First-principles data

crystal  space group  system  method  computed E_g [eV]  measured
defect chalcopyrite Ga2HgS4  -  geometry optimized with r2SCAN  r2SCANh  2.64  band gap 2.79 eV (thiogallate, 300 K, indirect, optical)
rhombohedral Br3CsGe  -  based on the r²SCAN-rVV10 crystal structure  G0W0 from r2SCAN, plus r2SCAN's shift by spin-orbit coupling  2.15  -
Sr4V2O4(Se2O5)(SeO3)4  Fdd2  -  HSE06+D3  4.19  band gap 2.66 eV (powder, UV-vis diffuse reflectance)
tetragonal C2Sr  #139  -  vdW-DF3-opt2  1.54  -
AlCl3  C2/m  -  rev-vdW-DF2  5.00  -
K3B6O10Cl  R3m  on the r2SCAN structure  HSE06 with spin-orbit coupling  6.91  -
orthorhombic Ag2SO4  Fddd  -  HSE06+D3  3.16  optical gap 3.86 eV (at room temperature, by diffuse reflectance, on a polycrystalline sample)
skutterudite RhSb3  -  -  HSE06, corrected for spin-orbit coupling  0.16  -